Computed values

At the SCAN level, MgNi₄S₆ (R-3) (uniaxially strained by -1.5% along [0001], zero transverse strain) shows an electronic DOS in a window of about ±0.4 eV centered on the Fermi energy of 0.568 states/eV per atom. According to optB88-vdW, WC-type molybdenum phosphide has an elastic tensor component C13 of 143.0 GPa, an elastic tensor component C33 of 459.6 GPa and an elastic tensor component C44 of 159.0 GPa. According to MACE-MPA-0 (machine-learned potential), ZnCdGa4O8 (F-43m) has a ΔEf of -1.85 eV/atom. At the DFT (r2SCAN) level, SrCuVF₇ (C2) shows a largest local spin magnetic moment μ_spin of 1.800 Bohr magnetons. At the DFT (PBE) level, In2Al3P2As3 (R3m) shows a lattice constant a of 4.112 Å, a c lattice constant of 50.49 Å, a calculated density of 4.024 g/cm³ and a mean NN distance of 2.475 Å. Experimentally, Fe (Im-3m) at ambient pressure has a band gap of 0 eV (a metal, no gap). According to DFT (r2SCAN), hcp iron (under 6 GPa pressure) has a calculated E_gap of 0.00 eV. According to PBE+D3(BJ), InVN₂Cl₂ (Cm) (-3% biaxial strain parallel to (100), zero out-of-plane strain) has an E_strain of 15.46 meV/atom and an average in-plane normal stress (+ tensile, − compressive) of -4.494 GPa. According to MACE-MPA-0 (machine-learned potential), Co₂ReGa (Fm-3m) has a ΔEf of 0.05 eV/atom. According to DFT (r2SCAN), Hf₂TiMoSi₄ (Pm) (under biaxial strain of +2% in the (001) plane) has an electronic DOS in a window of about ±0.2 eV centered on the Fermi energy of 0.515 states/eV per atom and an average in-plane normal stress (+ tensile, − compressive) of 5.496 GPa. At the PET-OMat-S (machine-learned potential) level, Ag₂Ni₃P (R-3m) shows a ΔEf of -0.11 eV/atom. According to PET-OMat-S (machine-learned potential), BaTaS₃ (P6₃/mmc) has a ΔEf of -1.51 eV/atom. According to PBE+U, Ca₃NiTiO₆ (R-3c) has a cell volume per atom of 12.2 Å^3/atom. According to rev-vdW-DF2, Pb2Si3C4Ge (R3m) (on the lattice of Sn2Si3C4Ge) has a mean NN distance of 2.035 Å and a mean radius of the first coordination shell around the lead site of 2.247 Å. At the SevenNet-l3i5 (machine-learned potential) level, cubic double perovskite ScPb₂SbO₆ (under biaxial strain of -1% in the (111) plane) (remark: doubtful: the cells may differ in a second way, such as a distortion that only some of them made, so their differences needn't come from the stated change) shows an E_strain of 1.738 meV/atom and an average in-plane normal stress (+ tensile, − compressive) of -2.530 GPa. According to DFT (PBE), Ti₂CN (P3m1) (-1.2% strain applied along the [0001] axis) has an electronic DOS in a window of about ±0.4 eV centered on the Fermi energy of 0.306 states/eV per atom, an E_strain of 2.192 meV/atom and a uniaxial stress (tension positive) of -5.449 GPa. According to DFT (PBE), a 2D sheet of indium monoselenide (uniaxial strain εyy = +2.4%, y in-plane and ⊥ shortest lattice vector) has a me* of 0.18 m₀. At the DFT (r2SCAN) level, ordered Mg₀.₅Zn₀.₅O (Cm) (under biaxial strain of -1% in the (100) plane) shows a me* of 0.30 m₀. According to DFT (PBE), Al2PSb (R3m) (+0.5% biaxial strain in the (0001) plane) has an E_strain of 0.456 meV/atom and an average in-plane normal stress (+ tensile, − compressive) of 0.658 GPa. According to SevenNet-0 (machine-learned potential), tetradymite-type Sb2SeTe2 (R-3m) (remark: doubtful: it includes the strain energy of another functional's geometry) has a ΔEf of -0.20 eV/atom. When LaAs (Fm-3m) is measured, the bulk modulus is 92 GPa. According to SevenNet-0 (machine-learned potential), LaAs (F-43m) has a bulk elastic modulus of 52 GPa. At the GW (G₀W₀@PBE) level, ordered LaCl₁.₅I₁.₅ (Amm2) shows a calculated Eg^dir of 4.858 eV. At the DFT (r2SCAN) level, Rb₂Mn₂O₃ (I2₁3) shows a magnetization M of 0.00 μ_B/atom. At the DFT-LDA level, IrSn₂ (Fm-3m) (under 3 GPa pressure) shows an electronic DOS in a window of about ±0.2 eV centered on the Fermi energy of 0.408 states/eV per atom and a Fermi-surface average of vF of 7.909 10⁵ m/s. According to MACE-MPA-0 (machine-learned potential), CaZn₃O₄ (Cm) has a ΔEf of -1.88 eV/atom. According to DFT-LDA, ordered Sn₀.₂₅Ge₀.₇₅ (P-4m2) (under biaxial strain of +2% in the (100) plane) (remark: without LO-TO splitting) has a highest phonon wavenumber at q = 0 (without LO–TO splitting) of 256 cm^-1. At the PBE+D3(BJ) level, W2V2S5Te3 (Cm) (+2.4% biaxial strain in the (100) plane) shows a cell volume per atom of 19.9 Å^3/atom. At the DFT-LDA level, NiGaAs (F-43m) shows an electronic DOS in a window of about ±0.2 eV centered on the Fermi energy of 0.319 states/eV per atom, a Fermi-surface average of vF of 7.166 10⁵ m/s, a Hill shear modulus of 36.54 GPa, a Hill Young's modulus EH of 100.4 GPa, an elastic tensor component C11 of 173.2 GPa and an elastic tensor component C12 of 112.8 GPa. According to DFT (PBEsol), NbCo2Pt (P4/mmm) (on the lattice of NbCo2Ni) has an electronic DOS in a window of about ±0.2 eV centered on the Fermi energy of 0.619 states/eV per atom, a Fermi-surface average of vF of 3.037 10⁵ m/s, a spin polarization near the Fermi level of -9.07 % and a largest local spin magnetic moment μ_spin of 0.316 Bohr magnetons. At the DFT-LDA level, SnZnS2 (P4mm) (remark: doubtful: it includes the strain energy of another functional's geometry) shows a ΔEf of -0.36 eV/atom. At the MEAM (force field) level, NiTi (P2₁/m) (under biaxial strain of -3% in the (010) plane) (remark: doubtful: it relaxed to a cell whose proportions differ from the given one's by over 8%; without LO-TO splitting) shows a highest phonon wavenumber at q = 0 (without LO–TO splitting) of 304 cm^-1. At the DFT (PBE) level, K₂MgHfO₄ (C2/m) (+1% strain applied along the [001] axis) shows an E_strain of 0.609 meV/atom and a uniaxial stress (tension positive) of 1.371 GPa. According to GLLB-SC, Ga₂InP₃ (P3m1) (under biaxial strain of -1.5% in the (0001) plane) has a calculated E_gap of 1.90 eV.